First-principles data

Bi3Zr2Sr2Cl3 [Amm2]; PET-OMat-S (machine-learned potential); V/N 32.9 Å^3/atom
ordered Si0.5Sn0.5 [P63/mmc]; PBEsol; V/N 21.9 Å^3/atom
Al3InSc2N6 [C2/m]; PET-OMat-S (machine-learned potential); V/N 10.9 Å^3/atom
Al3Co2Sm [P6/mmm], +0.5% isotropic strain within the (0001) plane; PBEsol; V/N 15.9 Å^3/atom
AlRu [P213]; PBEsol; V/N 13.7 Å^3/atom; vs experiment: AlRu (Pm-3m): volume = 13.39 Å³/atom (diffraction)
Rb2Zr2O5 [P4/mmm]; PBE; V/N 17.1 Å^3/atom
Cu [Fm-3m]; PET-OMAD-S (machine-learned potential); V/N 11.3 Å^3/atom; vs experiment: volume = 11.60 Å³/atom (diffraction)
hcp Pt [P63/mmc], +4.5% isotropic strain within the (0001) plane; EAM (force field); V/N 15.5 Å^3/atom; vs experiment: unstrained Pt (Fm-3m): volume = 15.09 Å³/atom (diffraction)
Al [Fm-3m], at 4.5 GPa; r²SCAN+D4; V/N 15.0 Å^3/atom; vs experiment: Al (Fm-3m) at ambient pressure: volume = 16.60 Å³/atom (diffraction)
SnPb4Se5 [I4/mmm], +1% isotropic strain within the (001) plane; PET-OMAD-S (machine-learned potential); V/N 28.6 Å^3/atom
wurtzite AlSb, -1.2% isotropic strain within the (11-20) plane; PBEsol; V/N 28.7 Å^3/atom; vs experiment: unstrained AlSb (F-43m): volume = 28.86 Å³/atom (diffraction)
ZrLa2BaO6 [P21/c]; PET-OMat-S (machine-learned potential); V/N 17.5 Å^3/atom
CuPt2Co [P-6m2]; PET-OMat-S (machine-learned potential); V/N 13.8 Å^3/atom
rutile HfO2; PBEsol; V/N 12.3 Å^3/atom; vs experiment: HfO2 (P21/c): volume = 11.53 Å³/atom (diffraction)
TaNb4N5 [C2/m]; PBEsol; V/N 10.5 Å^3/atom
ordered In0.8Al0.2As [R3m]; LAK; V/N 28.6 Å^3/atom
Sn2Pt2S7Se [Cm]; PET-OMAD-S (machine-learned potential); V/N 22.2 Å^3/atom
zincblende CuCl [F-43m], initial space group R3m; GFN1-xTB (tight binding); V/N 20.9 Å^3/atom; vs experiment: volume = 19.90 Å³/atom (diffraction)
Sc2FeAlO6 [R3]; PBEsol; V/N 10.3 Å^3/atom
Zn3Ni2Si [Fd-3m], at 6 GPa; MACE-MPA-0 (machine-learned potential); V/N 12.3 Å^3/atom
zincblende ZnS, -2.4% [110] uniaxial strain; PBE; V/N 20.0 Å^3/atom; vs experiment: unstrained ZnS (F-43m): volume = 19.78 Å³/atom (diffraction)
CuAu-I Al0.5In0.5As, +2.4% isotropic strain within the (001) plane; PBE; V/N 27.2 Å^3/atom
Al3As2P [P3m1]; PBEsol; V/N 22.1 Å^3/atom
FeAuOS [Cmme]; SevenNet-0 (machine-learned potential); V/N 15.9 Å^3/atom
AlScLa2O6 [I4/m], +3% isotropic strain within the (001) plane; r2SCAN; V/N 12.5 Å^3/atom
Zn3SSeTe [P3m1]; PW91; V/N 24.3 Å^3/atom
Mo3Si5C8 [P3m1], +1% isotropic strain within the (10-10) plane; PET-OMAD-S (machine-learned potential); V/N 11.3 Å^3/atom
Ta [Fm-3m]; r2SCAN; V/N 18.7 Å^3/atom; vs experiment: Ta (P-421m): volume = 18.44 Å³/atom (295 K, diffraction)
ZnHgCdS3 [P3m1]; PBE; V/N 24.3 Å^3/atom
AlAuMg [F-43m]; PBE; V/N 20.2 Å^3/atom
NiCo3Si8 [Cmmm], at 16 GPa; GFN1-xTB (tight binding); V/N 12.7 Å^3/atom
In8WSSe6 [P3m1]; r²SCAN+rVV10; V/N 28.0 Å^3/atom